| formula | space group | method | B0 [GPa] | measured |
|---|---|---|---|---|
| gamma-Sr2GeSe4 | - | r²SCAN+rVV10 | 34 | - |
| La5Th3N8 | R-3m | DFT (r2SCAN) | 150 | - |
| Sc4Al2O | I4/mmm | DFT (r2SCAN) | 85 | - |
| Ca2RhSi2 | C2/m | DFT (r2SCAN) | 68 | - |
| icosahedral boron arsenide (B6As) | - | r²SCAN+rVV10 | 193 | bulk modulus = 150 GPa (powder, 300 K, synchrotron X-ray diffraction in a diamond anvil cell) |
| LiIrGa | P63/mmc | DFT (r2SCAN) | 156 | - |
| YCu4Zn2 | I4/mmm | r²SCAN+rVV10 | 119 | - |
| RhAsSe | P213 | r²SCAN+rVV10 | 149 | - |
| Nb2MoRu | Fm-3m | DFT (r2SCAN) | 241 | - |
| BaLaCuSe3 | Pnma | r²SCAN+rVV10 | 59 | - |
| SnBr4 | P21/c | r²SCAN+rVV10 | 8 | - |
| V15AgC8 | Cm | DFT (r2SCAN) | 218 | - |
| Ti2NiRhSb2 | R3m | r²SCAN+rVV10 | 138 | - |
| η6-Cu5Sn4 | C2 | DFT (r2SCAN) | 95 | - |
| cesium stannate | Cmcm | DFT (r2SCAN) | 47 | - |
| Mn31WN32 | I4/mmm | DFT (r2SCAN) | 200 | - |
| Cs2ZrTe3O12 | R-3m | r²SCAN+rVV10 | 124 | - |
| Ca3Pd2AsP2 | Cmcm | DFT (r2SCAN) | 72 | - |
| 2H-molybdenum disulphide | - | r²SCAN+rVV10 | 55 | bulk modulus = 53.4 GPa |
| La5Ni2Cu5 | C2/m | DFT (r2SCAN) | 60 | - |
| SbAsTeSe2 | R3m | r²SCAN+rVV10 | 37 | - |
| Zn4TeS3 | P-43m | DFT (r2SCAN) | 69 | - |
| CdNi2TeO6 | R3 | r²SCAN+U | 163 | - |
| LiBiBr4 | P2/c | DFT (r2SCAN) | 19 | - |